TiTaNb2N4 (No. 156) by PET-MAD-S 1.6 (machine-learned potential) → K0 248 GPa
Co (Fm-3m) by r²SCAN → K0 215 GPa [lab value: bulk modulus = 182 GPa (300 K)]
Ge3Hf3N8 (R-3m) by PBEsol → K0 217 GPa
cubic gallium(III) arsenide by LDA → K0 76 GPa [lab value: bulk modulus = 75.5 GPa]
Y2AgGa (No. 123) by PET-OMat-S (machine-learned potential) → K0 63 GPa
ordered In0.75Ga0.25N (No. 38) by PET-OMat-S (machine-learned potential) → K0 126 GPa
RbLaSn2O6 (No. 123) by MACE-MPA-0 (machine-learned potential) → K0 141 GPa
Ni3Ru (No. 166) by PBE → K0 218 GPa
GdFePt (Imma) by PET-OMat-S (machine-learned potential) → K0 127 GPa
lanthanum monoxide (LaO) (No. 225) by MACE-MPA-0 (machine-learned potential) → K0 163 GPa
AlBP2 (P-6m2) by PBE+D3(BJ) → K0 55 GPa
cubic zirconium mononitride by PBEsol → K0 272 GPa [lab value: bulk modulus = 248 GPa]
LuYO3 (No. 156) by MACE-MPA-0+D3(BJ) (machine-learned potential) → K0 162 GPa
TiHf3C3N (No. 160) by MACE-MPA-0 (machine-learned potential) → K0 270 GPa
Cu (Fm-3m) by LDA → K0 200 GPa [lab value: bulk modulus = 140 GPa (fcc)]
elemental silver (Ag) (No. 225) by PBEsol → K0 118 GPa [lab value: bulk modulus = 102 GPa (cubic, 298 K, adiabatic)]